Simulation summary

K₂MgZnSTe₂ (Cm), constrained to the K₂ZnCdSTe₂ lattice by DFT (LDA) -> computed minimum direct band gap 1.996 eV
SnGeSi₂O₈ (C2/m) by DFT (PBEsol) -> CBM effective mass 0.30 m_0
A15 trivanadium silicide (Pm3̄n), [111] axis strained uniaxially by -0.8% by MACE-MPA-0 (machine-learned potential) -> cell volume per atom 12.7 Å3/atom [lab value: unstrained V3Si (Pm-3n): volume = 13.15 Å³/atom (diffraction)]
Cd₂Hg₂SSeTe₂ (Amm2) by DFT (r2SCAN) -> cell volume per atom 31.2 Å3/atom